Calculated properties

[vdW-DF2] cyclohexasulfur (S): average volume per atom = 26.6 Å³/atom [measured: volume = 23.56 Å³/atom (183 K, diffraction)]
[revTPSS] NbSe3 (P21/m, monoclinic): average volume per atom = 21.9 Å³/atom [measured: volume = 21.39 Å³/atom (diffraction)]
[revPBE] CaZn2 (Imma, orthorhombic): average volume per atom = 22.1 Å³/atom
[revPBE+D3] perovskite KZnF3: average volume per atom = 14.1 Å³/atom [measured: volume = 13.29 Å³/atom (diffraction)]
[HSEsol] Co2Si (Pnma, orthorhombic): average volume per atom = 10.5 Å³/atom [measured: volume = 10.89 Å³/atom (diffraction)]
[rVV10] InVO4 (Cmcm): average volume per atom = 14.0 Å³/atom [measured: volume = 13.53 Å³/atom (diffraction)]
[HSE06+D3] MnBr2 (P-3m1, trigonal) (remark: D3 may have made this false): average volume per atom = 25.7 Å³/atom
[B3LYP] Na2Mg(CO3)2 (R-3, rhombohedral): average volume per atom = 10.7 Å³/atom [measured: volume = 10.52 Å³/atom (diffraction)]
[r2SCAN+D4] La3Ni (Pnma): average volume per atom = 29.8 Å³/atom
[optB86b-vdW] CaC2 (I4/mmm, tetragonal): average volume per atom = 15.6 Å³/atom [measured: CaC2 (P-1): volume = 16.32 Å³/atom (diffraction)]
[SCAN] monoclinic BiMnO3 (C2/c, monoclinic): average volume per atom = 12.3 Å³/atom
[DFT (LDA)] thortveitite-type Mn2P2O7: average volume per atom = 10.9 Å³/atom [measured: volume = 11.45 Å³/atom (diffraction)]